DFT results

Formula; Space group; System; observed; Functional; Remark; Result
Ta2MoSi2C5; P3m1; P3m1 order with 0% unlike pairs; -; DFT-r2SCAN; -; "density ρ 7.734 g/cm³; mean nearest-neighbor separation 1.977 Å; a-axis lattice constant 3.209 Å; c-axis length 27.64 Å"
rock-salt GaAs; Fm-3m; -; GaAs (zincblende, F-43m): bulk modulus = 74.8 GPa; PET-MAD-S 1.6 (machine-learned potential); -; compression modulus 82 GPa
triclinic Zr6RuC; P-1; -; -; DFT-PBEsol; -; lowest optical phonon frequency at Γ (imaginary shown as negative) 76.18 cm^-1
BaSrFeSbO6; F-43m; -; -; DFT-PBEsol; -; formation enthalpy -2.13 eV/atom
triclinic ordered AlSe0.25S0.75; P1; on the lattice of Ga4SeS3; -; r²SCAN0; -; calculated E_g^dir 2.758 eV
rhombohedral Na2CrO4; R-3; -0.5% biaxial strain in the (0001) plane; -; DFT-PBEsol; without LO-TO splitting; highest-frequency Γ mode without LO–TO splitting 958 cm^-1
monoclinic NaBiTi2O6; C2/c; -; Bi0.5Na0.5TiO3 (rhombohedral perovskite, R3c): band gap = 3.07 eV (powder, UV-vis absorption); LAK; -; calculated band gap 3.87 eV
C5H3I2N; Fmm2; at 1 GPa; -; AK13; -; hole effective mass (harmonic mean over directions) 1.326 m_0
rhombohedral Ti2Al3Ir3; R-3m; -; -; DFT-r2SCAN; -; "density ρ 10.58 g/cm³; mean nearest-neighbor separation 2.619 Å; a-axis lattice constant 5.566 Å; c-axis length 26.45 Å; average of the 12 shortest interatomic distances from the Ir site 2.733 Å"
Mg2ZrNi4Ge; P4/mmm; -; -; MACE-MPA-0 (machine-learned potential); -; "elastic tensor component C44 49.04 GPa; polycrystalline Poisson's ratio ν (Hill average) 0.345; polycrystalline longitudinal sound velocity 4.954 km/s; transverse sound velocity v_t of the polycrystalline aggregate 2.409 km/s; Debye temperature from elastic constants 332.4 K"
triclinic C3H7PO2; P-1; at 2 GPa; -; rVV10; -; mean atomic volume 8.9 Å³/atom
3R-NbS2; R3m; -; -; r²SCAN+D3(BJ); -; mean atomic volume 19.4 Å³/atom
orthorhombic Rb2Ag2HfSe4; C222; -; -; revTPSS; -; calculated band gap 1.70 eV
cubic Cu7Ag; Fm-3m; on the lattice of Pd7Ag; -; DFT-HSE06; doubtful; "G_H 25.62 GPa; Hill-averaged Young's modulus 63.17 GPa; elastic tensor component C44 37.02 GPa; polycrystalline Poisson's ratio ν (Hill average) 0.233; polycrystalline longitudinal sound velocity 3.125 km/s; transverse sound velocity v_t of the polycrystalline aggregate 1.844 km/s"
SnSi5; P-3m1; -; -; DFT (LDA); -; density of states within about 0.4 eV of the Fermi energy 0.176 states/eV per atom
tetragonal LaAsO4; I41/a; on the lattice of LaSbO4; -; DFT-r2SCAN; -; calculated band gap 4.45 eV
tetragonal MnPt7Si2; I4/mmm; -2% uniaxial strain along [001]; -; SOGGA; -; net magnetic moment μ 0.42 μ_B/atom
HgZn3S2Se2; R3m; +2% biaxial strain in the (0001) plane; -; DFT-HSE06; -; mean atomic volume 23.5 Å³/atom
tetragonal KAu2P; I-42d; -; -; TPSS; doubtful; hole effective mass (harmonic mean over directions) 0.233 m_0
Ta7Li6; R-3m; on the lattice of Ta7Cu6; -; DFT-PBEsol; -; density of states within about 0.4 eV of the Fermi energy 0.817 states/eV per atom
trigonal LaScAg2Cd2As4; P3m1; -; -; DFT-HSE06; -; formation enthalpy -0.73 eV/atom
orthorhombic LaTaO4; Pbca; -; -; DFT-r2SCAN; -; calculated band gap 3.23 eV
tetragonal LiSbO2; P4/nmm; -; -; DFT (LDA); -; "lowest photon energy hν with α ≥ 10 μm⁻¹ 1.244 eV; reflectance (589 nm) 21.68 %; refractive index at 589 nm 2.601; k (589 nm) 0.563; refractive index at 193 nm 1.504; k (193 nm) 1.370"
rhombohedral TlInF6; R-3; -; -; WC; -; calculated E_g^dir 2.737 eV